Calculated properties

monoclinic FeRh₃Ir₄ (C2/m, #12), Mössbauer hyperfine parameters of 193Ir by r2SCAN meta-GGA => mean isomer shift against Ir metal 0.45 mm/s
orthorhombic Zr₂RhSi (Pmc2₁, #26) by r2SCAN meta-GGA => interband ε2 (3 eV) 15, interband ε2 (5 eV) 9.8
triclinic C₆H₄O₂N₂ (P1̄, #2) by r2SCAN+rVV10 => elastic constant (C11) 25.5 GPa, elastic constant (C12) 6.5 GPa, elastic constant (C13) 8.8 GPa, elastic constant (C22) 17.9 GPa, elastic constant (C23) 8.4 GPa, elastic constant (C33) 35.0 GPa
hexagonal Hf₃CuAl₃Si₂ (P6̄2m, #189) by r2SCAN meta-GGA => colour CIELAB (L*) 78, colour CIELAB (a*) 1, colour CIELAB (b*) 2, colour CIELAB (C*) 2
orthorhombic Y₂Pt₉Al (Cmmm, #65) by r2SCAN meta-GGA => interband ε2 (3 eV) 13, interband ε2 (5 eV) 7.3
tetragonal La₂Ni₄GaSb₃ (P4̄m2, #115) by HSE06 hybrid DFT => computed band gap 0.00 eV
monoclinic Rb₂TiF₈ (C2/m, #12) by r2SCAN shifted to the HSE06 gap => refractive index at long wavelengths 1.45, electronic permittivity 2.09, refractive index at 589 nm 1.46, birefringence at long wavelengths 0.075, birefringence at 589 nm 0.080, Abbe number 56
orthorhombic La₃Au₂Si₃ (Cmcm, #63) by r2SCAN meta-GGA => plasma frequency 2.06 eV, rms Fermi velocity 2.17 ×10⁵ m/s, resistivity times mean free path 27.0 ×10⁻¹⁶ Ω m², lowest plasma frequency 1.70 eV, highest plasma frequency 2.44 eV, resistivity times mean free path along best axis 19.6 ×10⁻¹⁶ Ω m²
orthorhombic BaCaMnS₃ (Cmcm, #63) by HSE06 hybrid DFT => computed band gap 2.80 eV
cubic KTaO₃ (potassium tantalate) (Pm3̄m, #221) by HSE06 hybrid DFT => computed least direct gap 4.24 eV, computed band gap with spin-orbit coupling 3.45 eV, computed least direct gap with spin-orbit coupling 4.03 eV [experiment: smallest direct gap = 4.15 eV (295 K, spectroscopic ellipsometry), band gap = 3.65 eV (perovskite, cubic, 77 K, second of two analyses, Faraday effect)]
trigonal AgCoRuF₆ (P3̄1c, #163) by r2SCAN+U => mean Bader basin volume (Ag) 20.2 Å³, mean Bader basin volume (Co) 9.5 Å³, mean Bader basin volume (Ru) 12.5 Å³, mean Bader basin volume (F) 14.2 Å³
Sr2CdZnO2S2 (P3m1) by r2SCAN meta-GGA => nearest neighbours (Zn–O) 1.88 Å, nearest neighbours (Cd–O) 2.12 Å, nearest neighbours (Sr–O) 2.41 Å, nearest neighbours (Zn–S) 2.44 Å, nearest neighbours (Cd–S) 2.55 Å